{"compound": "delta-titanium(II) hydride", "method": "SevenNet-l3i5 (machine-learned potential)", "volume [Å³/atom]": 7.2, "experimental value": "volume 7.25 Å³/atom (diffraction)"}
{"compound": "monoclinic Ga₂Al₂N₂AsP", "space_group": "P2", "system": "+1% biaxial strain in the (001) plane", "method": "MACE-MPA-0 (machine-learned potential)", "remark": "doubtful: it relaxed to a cell whose proportions differ from the given one's by over 8%", "volume [Å³/atom]": 15.9}
{"compound": "cubic MgCr₂Se₄", "space_group": "Fd3̄m", "method": "DFT-PBE", "volume [Å³/atom]": 22.2}
{"compound": "orthorhombic La₂TiFeO₆", "space_group": "Amm2", "method": "MACE-MPA-0 (machine-learned potential)", "volume [Å³/atom]": 20.8}